Q: What does DFT (PBEsol) give for Al₂YScO₆ (space group R32)?
A: The mean atomic volume is 9.7 Å³ per atom.

Q: What does MACE-MPA-0+D3(BJ) (machine-learned potential) give for Zr₂LaNaO₆ (space group Amm2)?
A: The mean atomic volume is 14.3 Å³ per atom.

Task: estimate the DFT (PBEsol) result for CdCaF4 (space group Cmmm).
Answer: mean atomic volume 15.4 Å³ per atom

Task: estimate the DFT (PBEsol) result for Hf (space group P6/mmm).
Answer: mean atomic volume 21.3 Å³ per atom
Measurements on Hf (P63/mmc) find a volume of 22.38 Å³/atom (diffraction).

Q: What does DFT (PBEsol) give for CuTa (space group R-3m)?
A: The mean atomic volume is 15.1 Å³ per atom.

Task: estimate the DFT-LDA result for MgS (magnesium monosulfide) (space group P6₃mc).
Answer: mean atomic volume 22.4 Å³ per atom
In experiments on MgS (Fm-3m), the volume is 17.61 Å³/atom (diffraction).

Task: estimate the PET-OMAD-S (machine-learned potential) result for MoW₅N₆ (space group Imm2) ((001) in-plane biaxial strain of +3%).
Answer: mean atomic volume 10.4 Å³ per atom

Q: What does PET-MAD-S 1.6 (machine-learned potential) give for Cs2SnI6 (space group Fm-3m)?
A: The mean atomic volume is 44.9 Å³ per atom.
When it is measured, the volume is 43.67 Å³/atom (293 K, diffraction).

Task: estimate the DFT (PBE) result for CrO₂ (chromium(IV) oxide) (space group Pnma) (nonmagnetic calculation).
Answer: mean atomic volume 10.1 Å³ per atom
Experiment gives CrO2 (P42/mnm) a volume of 9.50 Å³/atom (diffraction).

Task: estimate the PBE+D3(BJ) result for MoSTe (space group P3m1).
Answer: mean atomic volume 20.5 Å³ per atom

Q: What does DFT-LDA give for Al₂SeS (space group P-6m2) ((0001) in-plane biaxial strain of -3.6%)?
A: The mean atomic volume is 21.1 Å³ per atom.

Q: What does r2SCAN meta-GGA give for wurtzite magnesium telluride?
A: The mean atomic volume is 33.8 Å³ per atom.
When MgTe (P63mc) is measured, the volume is 33.00 Å³/atom (diffraction).

Q: What does PET-OMAD-S (machine-learned potential) give for TiSi2O6 (space group C222) (at 3 GPa)?
A: The mean atomic volume is 15.3 Å³ per atom.

Q: What does DFT (PBEsol) give for fluorite-type CoSi2 (space group Fm-3m) (-2.25% biaxial strain in the (111) plane)?
A: The mean atomic volume is 12.2 Å³ per atom.
Measurements on unstrained CoSi2 (Fm-3m) find a volume of 12.87 Å³/atom (diffraction).

Task: estimate the DFT-LDA result for NbTaTiC₃ (space group I4mm) ((001) in-plane biaxial strain of -0.8%).
Answer: mean atomic volume 10.4 Å³ per atom

Task: estimate the PBE+U result for Sr4Ti2MnO10 (space group I4/mmm).
Answer: mean atomic volume 12.8 Å³ per atom

Q: What does DFT (PBEsol) give for B2 calcium monotelluride?
A: The mean atomic volume is 28.8 Å³ per atom.
As measured, CaTe (Fm-3m) has a volume of 31.93 Å³/atom (diffraction).

Q: What does DFT (PBE) give for ZnSiN₂ (zinc silicon nitride) (space group R3m) ((0001) in-plane biaxial strain of -2%)?
A: The mean atomic volume is 10.5 Å³ per atom.

Task: estimate the r2SCAN+rVV10 result for rock-salt holmium(III) nitride.
Answer: mean atomic volume 14.2 Å³ per atom
Measurements on HoN (Fm-3m) find a volume of 14.47 Å³/atom (diffraction).

Task: estimate the PBE+U result for Mn₃CoLi₂O₈ (space group C2/m).
Answer: mean atomic volume 10.1 Å³ per atom

Task: estimate the DFT-LDA result for In₂AsSb (space group C222) (uniaxial strain ∥ [100]: -1.5%).
Answer: mean atomic volume 23.9 Å³ per atom

Q: What does DFT (PBEsol) give for AgLiCl₂ (space group R-3m)?
A: The mean atomic volume is 18.5 Å³ per atom.

Task: estimate the SevenNet-0 (machine-learned potential) result for ilmenite-type zinc metagermanate (space group R-3).
Answer: mean atomic volume 10.4 Å³ per atom

Task: estimate the DFT (PBE) result for Sr2TiZrO6 (space group P4/mmm).
Answer: mean atomic volume 13.6 Å³ per atom

Q: What does EAM (force field) give for AuBe5-type ZrNi5 (space group F-43m) (+2.4% biaxial strain in the (111) plane)?
A: The mean atomic volume is 12.5 Å³ per atom.

Q: What does DFT (PBEsol) give for CsI₃ (caesium triiodide) (space group I4/mmm)?
A: The mean atomic volume is 40.9 Å³ per atom.
Experiment gives CsI3 (Pnma) a volume of 47.45 Å³/atom (diffraction).

Q: What does PET-OMat-S (machine-learned potential) give for Ni₆CoPd (space group R-3m) (under 20 GPa pressure)?
A: The mean atomic volume is 10.6 Å³ per atom.

Q: What does SevenNet-0 (machine-learned potential) give for CrWGe₂Si₂ (space group Amm2) ((001) in-plane biaxial strain of +3%)?
A: The mean atomic volume is 14.4 Å³ per atom.

Q: What does PET-MAD-S 1.6 (machine-learned potential) give for Hf₃TaSi₃Ge (space group Pm)?
A: The mean atomic volume is 16.7 Å³ per atom.

Q: What does SevenNet-l3i5+D3(BJ) (machine-learned potential) give for HfSiC2 (space group R3m) (+3% biaxial strain in the (0001) plane)?
A: The mean atomic volume is 13.6 Å³ per atom.

Q: What does DFT (PBEsol) give for TaGaN₂O (space group C2/m)?
A: The mean atomic volume is 12.0 Å³ per atom.

Q: What does SevenNet-0 (machine-learned potential) give for Ti₂HfSiO₈ (space group Pmmm) (under 5 GPa pressure)?
A: The mean atomic volume is 10.4 Å³ per atom.